Calculated properties

We ran G₀W₀@r²SCAN on InTa₂Se₄ (#44) and found that its hot-electron lifetime at 2 eV (G0W0) is 9.6 fs, its inelastic mean free path (IMFP) of 2 eV electrons from G₀W₀ is 3.2 nm, its inelastic mean free path (IMFP) of 5 eV electrons from G₀W₀ is 0.8 nm, its quasihole lifetime at 2 eV from one-shot GW is 6.5 fs and its inelastic scattering length of holes at 2 eV in the G0W0 approximation is 1.9 nm.
We ran r²SCAN on Sc₅MgIn₃ (#193) and found that its formation energy per atom is -0.46 eV atom⁻¹.
When Co₃PdO₆ (#10) is calculated with r²SCAN, the volume per atom is 9.7 Å³ per atom.
When (C₅H₆N₅)₂Cl₂·H₂O (#13) is calculated with HSE06+D3, the calculated direct band gap is 4.53 eV, the calculated density is 1.61 g cm⁻³ and the ΔE vs. competing phases is 120 meV per atom.
When Cs₃AuSn₄ (#59) is calculated with r²SCAN, the modulus of elasticity in shear is 8 GPa and the Young's modulus is 19 GPa.
We ran r²SCAN on the Hg₂BeTe₃(331̄) surface (#9) and found that its surface energy σ is 0.21 J/m^2.
When alpha-PbO2-type magnesium hydride is calculated with r²SCAN+rVV10, the compression modulus is 52 GPa. Experimentally, it has a bulk modulus of 44 GPa (295 K).
We ran r²SCAN on Hf₂ZrO (#65) and found that its compression modulus is 146 GPa.